First-principles data

When NSbZr3 [Cmcm, orthorhombic] is calculated with r²SCAN, the volume is 18.2 Å³/atom. We ran r²SCAN on the (010) face of long-period superstructure epsilon-Cu3Sn (remark: on (010), next to Cu) and found that its energy barrier for CO2 dissociation from the molecularly adsorbed state (r²SCAN) is 1.31 eV, its r²SCAN barrier height E_b for dissociative chemisorption of gaseous CO2 is 1.234 eV, its r2SCAN energy of CO2 fragments coadsorbed on neighboring sites is 0.96 eV and its r2SCAN transition-state energy for CO2 dissociation is 1.23 eV. We ran r²SCAN on Ni5SbZn2 [I4/mmm, tetragonal] and found that its modulus of elasticity in shear is 70 GPa and its elastic modulus is 186 GPa. We ran r²SCAN on an isolated Pd impurity in PdPt15Si24 [P3m1, trigonal] and found that its enthalpy of solution of the dopant is -0.70 eV, its dopant solution enthalpy ΔH_sol at the solid solubility limit is 0.39 eV, its volume change per dopant atom is -0.2 Å3 and its E_b (solute–vacancy) is 0.07 eV. We ran r²SCAN on the (10-10) surface of Hf4SiN3 [P63/mmc] (remark: on (10−10), next to Hf and Si, at a higher saddle than the lowest, with the bond at 1.25 Å) and found that its r2SCAN transition-state energy for N2 dissociation is 1.092 eV. When the (10-14) surface of CoCu [R-3m] is calculated with r²SCAN, the surface formation energy is 1.98 J m-2. When CuNbO3 [C2/m, monoclinic] is calculated with HSE, the volume is 14.1 Å³/atom. As measured, it has a volume of 13.54 Å³/atom (diffraction). When the (130) face of Ga8O19Sr8 [Cm, monoclinic] is calculated with r²SCAN (remark: may be polar), the surface formation energy is 1.22 J m-2.